First-principles data

compound	space group	case	theory	remark	result	lab value
Hg2 Mg1 S3	P-3m1	-	PBEsol+D3(BJ)	doubtful: the average over energy may be far from the value at the Fermi level itself, and can even change the other way	DOS within ~0.2 eV of EF 0.331 states/eV per atom	-
Mo3 Nb4 V2	P-3m1	-	r²SCAN	-	DOS within ~0.2 eV of EF 1.029 states/eV per atom	-
Co1 Cu4 Nb1	F-43m	+3% biaxial strain in (001), no Poisson relaxation	HSEsol	doubtful: the average over energy may be far from the value at the Fermi level itself, and can even change the other way	DOS within ~0.2 eV of EF 0.161 states/eV per atom	-
Co1 Ni5 Pt2	I4/mmm	-	r²SCAN	-	DOS within ~0.2 eV of EF 0.997 states/eV per atom; spin polarization near EF -65.40 %; largest atomic spin magnetic moment 2.112 μ_B	-
PtNi	P213	-	r²SCAN	-	DOS within ~0.2 eV of EF 0.765 states/eV per atom; spin polarization near EF -60.96 %; largest atomic spin magnetic moment 1.025 μ_B	Ni0.5Pt0.5 (alloy, Fm-3m): ordered moment = 0.28 μB (for Ni, magnetic diffuse neutron scattering)
Ba2SrGaO	P4/mmm	-	BLYP	-	DOS within ~0.2 eV of EF 0.743 states/eV per atom	-
Ag1 Zn6 Zr1	P4/mmm	-	WC	-	DOS within ~0.2 eV of EF 0.295 states/eV per atom	-
Rb	Im-3m	-	GGA-PBEsol	-	DOS within ~0.2 eV of EF 0.891 states/eV per atom; avg. Fermi velocity vF 7.336 10⁵ m/s; Voigt–Reuss–Hill shear modulus 0.95 GPa; isotropic Young's modulus in the Voigt–Reuss–Hill (VRH) scheme 2.57 GPa; second-order elastic constant C11 3.36 GPa; second-order elastic constant C12 2.82 GPa	shear modulus = 0.91 GPa (bcc, 298 K), Young's modulus = 2.35 GPa (bcc, 300 K, annealed), C11 = 3 GPa (bcc, 298 K), C12 = 2.44 GPa (single crystal, 298 K)
Co7 Fe1	Fm-3m	(001) plane strained biaxially by +2%	MS-B86bl	-	DOS within ~0.2 eV of EF 0.558 states/eV per atom; spin polarization near EF -53.96 %; largest atomic spin magnetic moment 2.842 μ_B; elastic strain energy 5.450 meV atom⁻¹; mean in-plane stress (negative in compression) 3.957 GPa	-
Ag9Cu	C2/m	-	r²SCAN	-	DOS within ~0.2 eV of EF 0.242 states/eV per atom	-
In1 Sb1	P-6m2	-	GGA-PBEsol	-	DOS within ~0.2 eV of EF 0.512 states/eV per atom; avg. Fermi velocity vF 11.26 10⁵ m/s	-
Sc2Mn2Ga2C	C2/m	-	LDA	-	DOS within ~0.2 eV of EF 0.615 states/eV per atom	-
Zr2Al3Ni	R-3m	on the lattice of Zr2Fe3Ni	r²SCAN	-	DOS within ~0.2 eV of EF 0.811 states/eV per atom	-
NpS	Fm-3m	-	HSE	-	DOS within ~0.2 eV of EF 0.933 states/eV per atom; spin polarization near EF 52.81 %; largest atomic spin magnetic moment 3.519 μ_B	ordered moment = 0.9 μB (NaCl type, for Np)
Ni1 Pd2 Sn1	P4/mmm	-	PBEsol+SOC	-	DOS within ~0.2 eV of EF 0.480 states/eV per atom	-
Pt2Sn	P63/mmc	-	HSE	-	DOS within ~0.2 eV of EF 0.358 states/eV per atom	-